Computed values

Within PET-MAD-S 1.6 (machine-learned potential), Mg2HgSSe2 (P3m1) is found to have a G_H of 17.06 GPa, an isotropic Young's modulus in the Voigt–Reuss–Hill (VRH) scheme of 45.95 GPa, an elastic constant C11 of 76.76 GPa, an elastic constant C12 of 38.91 GPa, an elastic constant C13 of 33.57 GPa and an elastic constant C33 of 84.75 GPa.

Experiment gives unstrained Al2MgO4 (Fd-3m) an electronic permittivity of 2.77 (300 K, infrared reflectance). Experiment gives unstrained Al2MgO4 (spinel, Fd-3m) a refractive index of 1.723 (at 589 nm). CaTi2O4-type Al2MgO4 (-0.5% uniaxial strain along [001]) was studied in r²SCAN, where its lowest optical-branch frequency at the BZ center (negative for an imaginary mode) equals 116.5 1/cm, its mean electronic dielectric constant ε_∞ equals 3.087 and its mean long-wavelength refractive index equals 1.757.